Task: estimate the AM05 result for body-centered cubic rubidium (under 3 GPa).
Answer: average volume per atom 56.8 Å³/atom
Measurements on Rb (Im-3m) at ambient pressure find a volume of 88.14 Å³/atom (77 K, diffraction).

Task: estimate the optB88-vdW result for hexagonal TiS (titanium monosulfide) (P-6m2, no. 187).
Answer: average volume per atom 15.1 Å³/atom
Experiment gives TiS (R-3m) a volume of 14.86 Å³/atom (diffraction).

Task: estimate the DFT-PBEsol result for trigonal HfTaC (P3m1, no. 156).
Answer: average volume per atom 14.6 Å³/atom

Task: estimate the LAK result for GaP (gallium phosphide).
Answer: average volume per atom 21.0 Å³/atom
In the lab, GaP (F-43m) shows a volume of 20.24 Å³/atom (diffraction).

Q: What does DFT-PBEsol give for orthorhombic TiTa<sub>2</sub> (Cmcm, no. 63)?
A: The average volume per atom is 17.2 Å³/atom.

Q: What does DFT-r2SCAN give for hcp yttrium (biaxial ε<sub>∥</sub> = +1.5%, (11-20) plane)?
A: The average volume per atom is 34.2 Å³/atom.
When unstrained Y (P63/mmc) is measured, the volume is 33.18 Å³/atom (diffraction).

Q: What does DFT (LDA) give for LiBaF3 (Pm-3m) (+3% uniaxial strain along [001])?
A: The average volume per atom is 12.0 Å³/atom.

Q: What does DFT-r2SCAN give for Pd (palladium) (under 8 GPa)?
A: The average volume per atom is 14.4 Å³/atom.
Experiment gives Pd (Fm-3m) at ambient pressure a volume of 14.71 Å³/atom (diffraction).

Task: estimate the PET-MAD-S 1.6 (machine-learned potential) result for L12 Zr<sub>3</sub>Al.
Answer: average volume per atom 21.2 Å³/atom
As measured, it has a volume of 21.18 Å³/atom (diffraction).

Q: What does MACE-MPA-0 (machine-learned potential) give for orthorhombic ScGa<sub>2</sub>YN<sub>4</sub> (Cmmm, no. 65)?
A: The average volume per atom is 11.8 Å³/atom.

Task: estimate the GFN1-xTB (tight binding) result for Ir (iridium).
Answer: average volume per atom 15.3 Å³/atom
As measured, it has a volume of 14.15 Å³/atom (diffraction).

Q: What does SevenNet-l3i5 (machine-learned potential) give for tetragonal SrPd<sub>2</sub>Ge<sub>2</sub> (I4/mmm, no. 139)?
A: The average volume per atom is 20.5 Å³/atom.

Task: estimate the DFT-PBEsol result for hexagonal Ti<sub>2</sub>CN (P-6m2, no. 187).
Answer: average volume per atom 11.3 Å³/atom

Q: What does DFT-PBE give for InB3N4 (P-43m)?
A: The average volume per atom is 8.2 Å³/atom.

Q: What does vdW-DF2 give for α-magnesium antimonide?
A: The average volume per atom is 28.8 Å³/atom.
Experimentally, Mg3Sb2 (P-3m1) has a volume of 26.18 Å³/atom (diffraction).

Q: What does DFT (LDA) give for beta-mercury sulfide?
A: The average volume per atom is 24.8 Å³/atom.
In experiments on it, the volume is 25.05 Å³/atom (diffraction).